DFT results

1. TiMnRhSn [F$\bar{4}$3m, cubic]: HSEsol (remark: without LO-TO splitting) highest Γ-point phonon frequency 270 cm^-1
2. 1T-HfS2 [P-3m1], at 4 GPa: PET-OMAD-S+D3(BJ) (machine-learned potential) (remark: without LO-TO splitting) highest Γ-point phonon frequency 356 cm^-1 [measured: HfS2 (P-3m1) at ambient pressure: highest zone-centre phonon 336 cm⁻¹ (single crystal, Raman scattering)]
3. Ga4InAs5 [I-4m2]: DFT-HSE06 (remark: without LO-TO splitting) highest Γ-point phonon frequency 277 cm^-1
4. As$_4$Se$_5$ [P2$_1$/m, monoclinic], at 6 gigapascals: MACE-MPA-0+D3(BJ) (machine-learned potential) (remark: without LO-TO splitting) highest Γ-point phonon frequency 246 cm^-1
5. VZn$_3$ [P6$_3$/mmc, hexagonal]: SevenNet-0 (machine-learned potential) (remark: without LO-TO splitting) highest Γ-point phonon frequency 195 cm^-1
6. Al5PBi2Sb2 [R3m]: DFT-PBEsol (remark: without LO-TO splitting) highest Γ-point phonon frequency 408 cm^-1
7. Sr$_2$Pd$_3$Ge [R$\bar{3}$m, rhombohedral]: DFT-HSE06 (remark: without LO-TO splitting) highest Γ-point phonon frequency 186 cm^-1
8. Ca$_2$Al$_2$Se$_5$ [P$\bar{3}$m1, trigonal]: rVV10 (remark: without LO-TO splitting) highest Γ-point phonon frequency 444 cm^-1
9. W$_3$As$_4$ [I4/mmm, tetragonal]: DFT-PBEsol (remark: without LO-TO splitting) highest Γ-point phonon frequency 239 cm^-1
10. Sr$_4$ZnCdBi$_4$ [Cm, monoclinic], (001)-plane biaxial strain: +2.4%: MACE-MPA-0 (machine-learned potential) (remark: without LO-TO splitting) highest Γ-point phonon frequency 129 cm^-1
11. PdAl2 [Fm-3m]: DFT (LDA) (remark: without LO-TO splitting) highest Γ-point phonon frequency 288 cm^-1
12. chlorogermane [Cmc2$_1$, orthorhombic], at 4.5 gigapascals: rVV10 (remark: without LO-TO splitting) highest Γ-point phonon frequency 2209 cm^-1
13. NbNi$_4$ [I4/m, tetragonal]: DFT-PBEsol (remark: without LO-TO splitting) highest Γ-point phonon frequency 248 cm^-1
14. Ag$_2$AlGaSe$_2$Te$_2$ [C2, monoclinic]: PET-MAD-S 1.6 (machine-learned potential) (remark: without LO-TO splitting) highest Γ-point phonon frequency 326 cm^-1
15. AsOF [Pna2$_1$, orthorhombic], ε_[001] = +1%, uniaxial: r2SCAN+D3(BJ) (remark: without LO-TO splitting) highest Γ-point phonon frequency 805 cm^-1
16. Ti$_2$MoZr$_6$N$_3$ [C2/m, monoclinic], -3% axial strain along [010] at fixed cross-section: DFT-PBEsol (remark: without LO-TO splitting) highest Γ-point phonon frequency 708 cm^-1
17. TiRu$_7$ [Fm$\bar{3}$m, cubic]: GFN1-xTB (tight binding) (remark: without LO-TO splitting) highest Γ-point phonon frequency 249 cm^-1
18. Pt2Te [P63/mmc], +1.5% uniaxial strain along [1-100]: DFT-PBEsol (remark: without LO-TO splitting) highest Γ-point phonon frequency 169 cm^-1
19. RuCoPbO$_6$ [P312, trigonal], at 2 gigapascals: DFT-PBEsol (remark: without LO-TO splitting) highest Γ-point phonon frequency 663 cm^-1
20. Cd3ZnSeTe3 [R3m], -2.25% biaxial strain in the (10-10) plane, other dimensions held: DFT-HSE06 (remark: without LO-TO splitting) highest Γ-point phonon frequency 224 cm^-1
21. 1T-niobium ditelluride, ε_[1$\bar{1}$00] = -1.5%, uniaxial: HSE06+D3(BJ) (remark: without LO-TO splitting) highest Γ-point phonon frequency 285 cm^-1 [measured: unstrained NbTe2 (monoclinic distorted 1T, C2/m): highest zone-centre phonon 254.1 cm⁻¹ (Raman spectroscopy)]
22. Hf$_2$SnPtSe$_8$ [P2/m, monoclinic], ε_[100] = +1.2%, uniaxial: r2SCAN+D3(BJ) (remark: without LO-TO splitting) highest Γ-point phonon frequency 243 cm^-1
23. In$_2$Ga$_2$AsP$_2$Sb [P2, monoclinic], (100)-plane biaxial strain: +1%: MACE-MPA-0 (machine-learned potential) (remark: without LO-TO splitting) highest Γ-point phonon frequency 306 cm^-1
24. MgZnRh$_2$N$_2$ [P4/mmm, tetragonal]: HSE12s (remark: without LO-TO splitting) highest Γ-point phonon frequency 735 cm^-1
25. AgCN [R3m]: PBEsol+D3(BJ) (remark: doubtful: it relaxed to a cell whose proportions differ from the given one's by over 8%; without LO-TO splitting) highest Γ-point phonon frequency 2206 cm^-1 [measured: highest zone-centre phonon 2164 cm⁻¹ (powder, infrared spectroscopy)]
26. MgAl2GeN4 [I-42m]: DFT-PBEsol (remark: without LO-TO splitting) highest Γ-point phonon frequency 716 cm^-1
27. chalcopyrite zinc tin nitride, (001)-plane biaxial strain: +0.5%: DFT-r2SCAN (remark: without LO-TO splitting) highest Γ-point phonon frequency 658 cm^-1
28. cadmium silicon phosphide [Pna2$_1$, orthorhombic]: PET-MAD-S 1.6 (machine-learned potential) (remark: without LO-TO splitting) highest Γ-point phonon frequency 481 cm^-1
29. ZnY$_3$N [Pmmm, orthorhombic]: HSE12s (remark: without LO-TO splitting) highest Γ-point phonon frequency 420 cm^-1
30. LaMnFePb2 [I-4m2]: DFT-r2SCAN (remark: not the ground state; without LO-TO splitting) highest Γ-point phonon frequency 178 cm^-1
31. Na$_2$MoOF$_5$ [I4mm, tetragonal]: DFT-HSE06 (remark: without LO-TO splitting) highest Γ-point phonon frequency 1000 cm^-1
32. Na$_6$OTe$_2$ [P$\bar{3}$m1, trigonal]: r2SCAN+D3(BJ)-ATM (remark: without LO-TO splitting) highest Γ-point phonon frequency 385 cm^-1